| Compound | Space group | Case | Theory | Volume per atom [Å³/atom] | experimental value |
|---|---|---|---|---|---|
| Al5N2PAs2 | R3m | at 2 GPa | PET-OMAD-S+D3(BJ) (machine-learned potential) | 16 | - |
| CuAuZnGeS4 | I-4 | - | r2SCAN+D3(BJ)-ATM+SOC | 20 | - |
| Sn6S2SeTe3 | C2/m | - | PET-MAD-S 1.6 (machine-learned potential) | 29 | - |
| MgCu2SiSe4 | I-42m | - | BEEF-vdW | 23 | MgCu2SiSe4 (Pmn21): volume = 21.98 Å³/atom (293 K, diffraction) |
| Ga4N3As | P3m1 | +3% uniaxial strain along [1-100] | DFT (r2SCAN) | 14 | - |
| LaBiGa2O6 | R3 | - | r2SCAN+D3(BJ)-ATM | 12 | - |
| Si2CGe | Fmm2 | - | GFN1-xTB (tight binding) | 18 | - |
| Sc6Lu2InS3 | C2/m | - | MACE-MPA-0 (machine-learned potential) | 22 | - |
| HfPdAgZn | F-43m | - | r2SCAN+rVV10 | 16 | - |
| D022 zirconium trialuminide | - | - | r2SCAN+rVV10 | 17 | - |
| SiGe | Cm | - | GFN1-xTB (tight binding) | 23 | - |
| RhNiP | P-62m | - | MACE-MPA-0 (machine-learned potential) | 12 | - |
| Pd2CuSn2 | P-3m1 | - | hybrid DFT (HSE06) | 18 | - |
| Ba2La2O2S3 | C2/m | - | DFT (LDA) | 24 | - |
| Ta2CoAl3 | R-3m | -0.5% uniaxial strain along [11-20] | DFT-PBEsol | 14 | - |
| fct iron platinum | - | at 3 GPa | MEAM (force field) | 13 | FePt (P4/mmm) at ambient pressure: volume = 13.70 Å³/atom (diffraction) |
| Pt2Si (diplatinum silicide) | Fm-3m | - | vdW-DF3-opt1 | 15 | Pt2Si (I4/mmm): volume = 15.49 Å³/atom (diffraction) |
| HgSn4Se5 | I4/m | - | DFT-PBEsol | 26 | - |
| NaCuAl2O4 | R-3m | 2 + 2 superlattice | DFT-PBEsol | 9 | - |
| Cu3Zn2Al | Cmmm | - | DFT (r2SCAN) | 13 | - |
| LaPtSn | P-6m2 | - | hybrid DFT (HSE06) | 25 | LaPtSn (Pnma): volume = 23.63 Å³/atom (diffraction) |
| Sc3Ru2Tl | P4/mmm | - | PET-OMat-S (machine-learned potential) | 19 | - |
| NaTlSe2S | Cm | - | DFT-PBEsol | 26 | - |
| Na4AuBr3 | Cmmm | - | vdW-DF-cx | 27 | - |
| MgHg3RhNi | C2/m | - | mBEEF | 20 | - |
| Mg3Zn2Se5 | I-4m2 | - | MACE-MPA-0 (machine-learned potential) | 26 | - |
| K3H2F | I4/mmm | - | hybrid DFT (HSE06) | 21 | - |
| In4Al2N3Sb3 | P3m1 | - | vdW-DF2 | 25 | - |
| VMo3 | Immm | - | hybrid DFT (HSE06) | 15 | - |
| MgCdSi2As4 | I-4 | +2.4% uniaxial strain along [110] | DFT-PBEsol | 24 | - |
| Li8Po3Te | Pm-3m | - | DFT (r2SCAN) | 25 | - |
| Cu2CdSnS2Se2 | Fmm2 | - | PET-MAD-S 1.6 (machine-learned potential) | 23 | - |